DFT results

DFT (PBEsol) run on NbAu in Pmma, no. 51 finished: lowest optical phonon at the zone centre (negative if imaginary) = 78.24 cm⁻¹, electron-phonon coupling constant λ = 0.378, electrons' mean free path at 300 K = 5.980 nm
DFT (PBEsol) run on V in Im3̄m, no. 229 finished: density of states within about 0.4 eV of the Fermi level = 1.634 states/eV per atom, Drude plasma energy (mean over directions) = 8.411 eV, resistivity times mean free path, ρλ (mean over directions) = 3.381 10⁻¹⁶ Ω m² [experiment: plasma energy = 5.16 eV (Drude fit by eye to infrared optical constants)]